Q: What does DFT-HSE06 give for GaAl2P3 (space group Cc) (-2% uniaxial strain along [100])?
A: The calculated band gap is 2.08 eV.

Task: estimate the DFT-HSE06 result for Ba2TiSnO6 (space group P4/mmm) (+0.75% uniaxial strain along [001]).
Answer: calculated band gap 3.23 eV

Task: estimate the DFT-PBEsol result for Y3TaO7 (space group Cmcm) (biaxially strained by -2% in the (010) plane).
Answer: calculated band gap 3.34 eV

Task: estimate the BEEF-vdW result for Ga2AlP2As (space group I4/mmm) (on the lattice of In2AlP2As).
Answer: calculated band gap 0.00 eV

Q: What does HSEsol give for WP (space group Fm-3m)?
A: The calculated band gap is 0.00 eV.
Experiment gives WP (Pnma) a band gap of 0 eV (a metal, no gap).

Task: estimate the evGW0@r2SCAN result for Pb4CdS3Se2 (space group I4/mmm) (uniaxial [001] strain of -1.2%).
Answer: calculated band gap 1.02 eV

Q: What does OFR2 give for Cr2Al (space group P-3m1) (++− spin pattern)?
A: The calculated band gap is 0.00 eV.

Task: estimate the DFT-HSE06 result for Bi2Si3O9 (space group P6_3/m) (biaxially strained by -0.75% in the (10-10) plane).
Answer: calculated band gap 5.02 eV

Q: What does r2SCAN+D4 give for CdZn3O4 (space group R-3m) (biaxially strained by +1% in the (0001) plane)?
A: The calculated band gap is 0.83 eV.
Measurements on CdZn3O4 (alloy, P63mc) find a band gap of 2.46 eV (film, near-band-edge luminescence).

Task: estimate the DFT-HSE06 result for Cu4In2Al2S6TeSe (space group P1).
Answer: calculated band gap 1.84 eV

Task: estimate the DD-RSH-CAM result for Mg3SnSi2O8 (space group C2/m) (biaxially strained by +2% in the (100) plane).
Answer: calculated band gap 4.44 eV

Task: estimate the DFT-HSE06 result for Pb2HgS2Br2 (space group C2/m) (with the lattice vectors of Pb2HgS2I2).
Answer: calculated band gap 3.00 eV

Q: What does DFT-HSE06 give for Ba3Ag2Bi4 (space group C2/m) (on the lattice of Ba3Ag2Sb4)?
A: The calculated band gap is 0.00 eV.

Q: What does optB88-vdW give for MnH2 (space group I4/mmm) (remark: not the ground state)?
A: The calculated band gap is 0.00 eV.

Q: What does HSEsol give for D022 ZrAl3 (space group I4/mmm)?
A: The calculated band gap is 0.00 eV.
Experiment gives ZrAl3 (tetragonal, I4/mmm) a band gap of 0 eV (a metal, no gap).

Task: estimate the SOGGA result for CaCuBi (space group F-43m).
Answer: calculated band gap 0.00 eV